Computed values

With DFT (PBEsol), we obtain for Zn4Te3S in Cm, no. 8 (under uniaxial strain of +1% in the [010] direction) a mean atomic volume of 25.7 Å^3/atom.

Calculations on LiNO3 (lithium nitrate) in R-3c, no. 167 with PBE+D3 yield a mean atomic volume of 9.6 Å^3/atom.

Calculations on SnGeO4 in Cmmm, no. 65 (under uniaxial strain of +3% in the [001] direction) with rigid-ion Morse (force field) yield a mean atomic volume of 10.8 Å^3/atom.

Calculations on Al6PAs2Sb3 in P3m1, no. 156 (+1.5% biaxial strain parallel to (0001)) with PET-OMat-S (machine-learned potential) yield a mean atomic volume of 26.9 Å^3/atom.

Calculations on Zn2Ag2LaNa in Cm, no. 8 (under uniaxial strain of -1.6% in the [010] direction) with PET-MAD-S 1.6 (machine-learned potential) yield a mean atomic volume of 21.5 Å^3/atom.

With DFT (PBEsol), we obtain for Na6S2HCl in C2, no. 5 a mean atomic volume of 25.4 Å^3/atom.

Calculations on Zr2SrBaO6 in Amm2, no. 38 (+1% biaxial strain parallel to (001)) with rigid-ion Morse (force field) (remark: doubtful) yield a mean atomic volume of 14.8 Å^3/atom.

With MACE-MPA-0 (machine-learned potential), we obtain for BaTiGe in P4/nmm a mean atomic volume of 32.7 Å^3/atom.

With DFT (PBE), we obtain for La4N2O3 in P-6m2 a mean atomic volume of 18.3 Å^3/atom.

With optB88-vdW, we obtain for NiPtGeSi in Pm, no. 6 (P = 15 GPa) a mean atomic volume of 13.6 Å^3/atom.

Calculations on ZrNBr (zirconium nitride bromide) in Pmmn, no. 59 with rVV10 yield a mean atomic volume of 21.8 Å^3/atom. In experiments on it, the volume is 21.37 Å³/atom (diffraction).

With DFT (PBE), we obtain for ReMn5Pt2 in P4/mmm (-3% biaxial strain in the (001) plane) a mean atomic volume of 12.6 Å^3/atom.

Calculations on Ni3CoSi4 in Pm, no. 6 with DFT (PBE) yield a mean atomic volume of 12.1 Å^3/atom.

Calculations on In2GaAl2P5 in Cm with PET-OMat-S (machine-learned potential) yield a mean atomic volume of 22.9 Å^3/atom.

With DFT (PBEsol), we obtain for ZrHfC2 in R-3m, no. 166 (+0.8% biaxial strain parallel to (11-20)) a mean atomic volume of 12.6 Å^3/atom.

With PET-OMat-S (machine-learned potential), we obtain for KO3Br in R3m, no. 160 (under uniaxial strain of +0.8% in the [1-100] direction) a mean atomic volume of 19.0 Å^3/atom. In experiments on unstrained KO3Br (R3m), the volume is 16.95 Å³/atom (diffraction).